1. sanmartinite (ZnWO₄), iron dopant on a tungsten site, 1 in every 4 substituted: SOGGA calculated widest gap near the Fermi level 0.631 eV, calculated gap between filled and empty levels 0.000 eV
2. Ta₅Pd (space group P1̄): HSE12s density of states within about 0.4 eV of the Fermi level 0.597 states/eV per atom
3. (100) Zn₂Ga₂Al₃ surface (space group C2/m), 22.8 Å thick film: HSE06 (remark: doubtful: it includes the strain energy of another functional's geometry) surface energy 0.8 J/m²
4. (110) SrSnS₂ surface (space group Pmn2₁), 11.7 Å thick film: optB86b-vdW ionization potential 3.4 eV
5. V4AuAsN2 (space group P-6m2): PBEsol elastic constant C33 348.3 GPa, elastic constant C44 97.67 GPa, Poisson's ratio (Hill average) 0.314, longitudinal speed of sound in a polycrystal 6.231 km/s, transverse speed of sound in a polycrystal 3.244 km/s, elastic Debye temperature 476.4 K
6. Ba₂H₂BrCl₃ (space group Pm): PBEsol (remark: doubtful) mean electron effective mass 0.61 electron masses
7. (010) Rh₄NiZn surface (space group C2/m), 15.7 Å thick film: r²SCAN+rVV10 density of states within about 0.2 eV of the Fermi level 1.483 states/eV per atom
8. MnFePtAl₃ (space group I4/mmm): PET-OMat-S (machine-learned potential) volume 13 Å³ per atom
9. MgSn5 (space group P-62m), (10-10) surface, 14.8 Å film: PBEsol calculated band gap 0.0 eV
10. (101) LaY₄Ag surface (space group P4/mmm), 10.4 Å thick film: HISS+SOC calculated band gap 0.0 eV
11. CaCu2O3 (space group Pmmn), Sc substituting for Cu, 25% Sc: r2SCAN (remark: doubtful) density of states within about 0.4 eV of the Fermi level 0.243 states/eV per atom
12. InAl₂NAs₂ (space group I4̄m2), neutral missing nitrogen atom, supercell size: 30 atoms: LDA (remark: doubtful) net spin moment of the cell 0.000 μB, largest spin moment on one atom 0.000 μB
13. Sc₁₀Ga₃As₃ (space group P6̄2m), germanium dopant on a gallium site, 1 in every 6 substituted: PBEsol density of states within about 0.4 eV of the Fermi level 0.745 states/eV per atom
14. Fr₂PdBr₆ (space group Fm3̄m), copper dopant on a palladium site, 1 in every 4 substituted: DD-r²SCANH (remark: doubtful) calculated widest gap near the Fermi level 1.070 eV, net spin moment of the cell 3 μB
15. PtTe₂ (space group P6₃mc): rVV10 formation energy -0.3 eV per atom [experiment: PtTe2 (P-3m1): formation enthalpy -81 kJ/mol (powder, 298.15 K, calorimetry)]
16. Cd₃AsCl₂Br (space group Pm), neutral chlorine self-interstitial, supercell size: 28 atoms: r²SCAN+D4 calculated widest gap near the Fermi level 0.952 eV, calculated gap between filled and empty levels 0.141 eV
17. NiTa2O6 (space group P42/mnm), Ru substituting for Ni, 1 in 4: r²SCAN0 (remark: doubtful) calculated widest gap near the Fermi level 3.184 eV
18. Sr2Pt4AlGe3 (space group P-4m2), neutral Ge vacancy (5-fold site), 30-atom cell, from the pure elements: PBEsol formation energy 2.1 eV
19. (010) La₂OS₂ surface (space group Cmc2₁), 22.9 Å thick film: PBEsol+D3 electron affinity 2.7 eV
20. Zr₃AlN, slab model of the (110) surface, thickness ≈ 10 Å, Zn substituted for the outermost Al: HSE06 work function 3.1 eV
21. W2SSeTe2 (space group P3m1), P substituting for Se, 1 in 4: rev-vdW-DF2 substitution energy 1.0 eV
22. Pd₄Ag (space group C2/m), copper dopant on a palladium site (next to 4 Ag and 8 Pd), 1 in every 28 substituted: r2SCAN substitution energy -0.1 eV
23. Cd3SSeTe (space group Cc), (010) surface, 3.8 Å film: EV93 ionization potential 5.2 eV
24. In₃Ga₅Se₅S₃ (space group P3m1), neutral sulfur-on-selenium antisite defect (site 2 of 5), 64-atom cell, chemical potentials of the pure elements: HSE06+D3(BJ) (remark: doubtful: it includes the strain energy of another functional's geometry) formation energy -0.2 eV
25. AgNi5Te8 (space group I-4m2), neutral Ni vacancy (4-fold site), 28-atom cell: SCAN+rVV10 density of states within about 0.4 eV of the Fermi level 0.592 states/eV per atom
26. (100) VGeSb surface (space group P4/nmm), 3.6 Å thick film: PBEsol+DMFT largest lasting moment of a d shell in the paramagnet 2.061 μB, largest instantaneous moment of a d shell 2.660 μB
27. In₈As₃Sb₅ (space group Cm), silicon dopant on an arsenic site (site 2 of 3), 1 in every 9 substituted: r²SCAN+D3(BJ)-ATM substitution energy 1.5 eV
28. Sc₃SnO (space group Pm3̄m), hydrogen dopant on an oxygen site, 1 in every 8 substituted: r²SCAN+D3(BJ)-ATM substitution energy 4.9 eV
29. scheelite-type BaWO₄ (space group I4₁/a), neutral missing tungsten atom, 24-atom cell, chemical potentials of the pure elements: PBEsol formation energy 17.3 eV
30. (100) CuZrP₂ surface (space group P4/nmm), 8.9 Å thick film: r2SCAN surface energy 1.5 J/m²
31. ScCoGe, (10-10) film, about 11 Å thick (on the ordered crystal's own axes), with Hf for the outermost Sc: PBEsol (remark: doubtful) largest spin moment on one atom 0.392 μB
32. Hf₃TaSe₈ (space group P3̄m1), neutral missing selenium atom (site 1 of 4), supercell size: 36 atoms: r²SCAN+D3(BJ) density of states within about 0.4 eV of the Fermi level 0.377 states/eV per atom